Within r²SCAN, NbVMn4 (F-43m) is found to have an imaginary part of the dielectric constant due to interband transitions at 3 eV of 20 and an imaginary part of the dielectric constant due to interband transitions at 5 eV of 10.
monoclinic Ho₃NSe₃ (#15) was studied in r2SCAN shifted to the HSE06 gap, where its zero-frequency electronic refractive index equals 2.55, its high-frequency dielectric constant ε∞ equals 6.51, its real part of the complex refractive index at 589 nm equals 2.74, its birefringence Δn at long wavelengths equals 0.062, its optical birefringence at 589 nm equals 0.079 and its absorption threshold for vertical transitions at α = 1 μm⁻¹ equals 2.98 eV.
Ra2CuO2Cl (R-3m) was studied in r2SCAN+rVV10, where its shear modulus equals 13.1 GPa, its elastic modulus (E) equals 35.9 GPa, its Poisson's ratio equals 0.37, its ρ_calc equals 6.05 g/cc, its inverse volume compressibility equals 45.3 GPa and its Ranganathan–Ostoja-Starzewski anisotropy index equals 0.75.
Within r2SCAN+U, LiAc3Co2O9 (P-3m1) is found to have an n-type DOS effective mass of 2.1 mₑ, a Nc at 300 K of 7.8e+19 per cm³, an E(next same-spin CB) − E(lowest CB) of 0.34 eV, a hole eff. mass of 3.4 mₑ, a density of states effective mass of holes of 6.2 mₑ and a valence band effective density of states Nv at 300 K of 3.9e+20 per cm³.
rhombohedral Mg₂TeS (#160) was studied in r2SCAN+rVV10 shifted to the HSE06 gap, where its calculated optical absorption onset relative to Eg equals 1.06 eV, its absorption threshold for vertical transitions at α = 10 μm⁻¹ equals 4.50 eV, its direct absorption coefficient at 589 nm equals 0.00 per μm and its photovoltaic efficiency limit of a 0.5 μm film from direct optical transitions equals 6.2 %.
chalcopyrite ZnGeAs₂ was studied in r²SCAN, where its shear modulus equals 44.0 GPa, its elastic modulus (E) equals 109 GPa, its Poisson's ratio equals 0.24, its ρ_calc equals 5.30 g/cc, its inverse volume compressibility equals 69.8 GPa and its Ranganathan–Ostoja-Starzewski anisotropy index equals 0.50. Experimentally, it has a density of 5.32 g/cm³ (chalcopyrite).
Within r²SCAN, trigonal Ta₂Ba₄O₉ (#165) is found to have an atomic volume of 17 Å³/atom. When Ta2Ba4O9 (P63/m) is measured, the volume is 17.83 Å³/atom (diffraction).
Within r²SCAN, orthorhombic ZrSc₂N₂ (#71) is found to have an imaginary part of the dielectric constant due to interband transitions at 3 eV of 5.1 and an imaginary part of the dielectric constant due to interband transitions at 5 eV of 5.0.
Within r2SCAN+rVV10, trigonal SnPbKBr₆ (#163) is found to have a net magnetic moment μ of 0.1 μB per atom.
Within r2SCAN+rVV10, tetragonal TiSiTe (#129) is found to have a position of the reflectivity dip of 490 nm and a minimum reflectance of the dip of 41 %.
Hf2MnFe3 (R-3m) was studied in r²SCAN, where its Hf magnetic moment equals -0.64 Bohr magnetons, its Mn magnetic moment equals 2.73 Bohr magnetons and its Fe magnetic moment equals 2.37 Bohr magnetons.
Within r²SCAN, Ti3FeC (Cmcm) is found to have a bare plasma frequency ωpl of 1.57 eV, an rms band velocity at the Fermi level of 1.49 ×10⁵ m/s, a λ × ρ0 of 32.2 ×10⁻¹⁶ Ω m², a lowest free-carrier plasma energy of 1.40 eV, a ħω_p (max) of 1.75 eV and a best-axis ρλ of 25.9 ×10⁻¹⁶ Ω m².
orthorhombic CuRhTi₄ (#65) was studied in r²SCAN, where its abs. cross section per particle volume (small sphere in water, 400–700 nm) equals 15 μm²/μm³ and its abs. cross section per particle volume (small sphere in water, 700–1350 nm) equals 3.8 μm²/μm³.
Within r²SCAN, orthorhombic PtNa₂O₃ (#70) is found to have a calculated lowest direct energy gap with spin–orbit effects of 1.97 eV.
hexagonal Bi₂Sn₆Ru (#189) was studied in r2SCAN+rVV10, where its N(EF) including spin-orbit coupling equals 0.50 per eV per atom.
tetragonal ZnV₄ (#139) was studied in r²SCAN, where its d(log moment)/d(log volume) equals 3.88 and its inverse volume compressibility equals 134 GPa.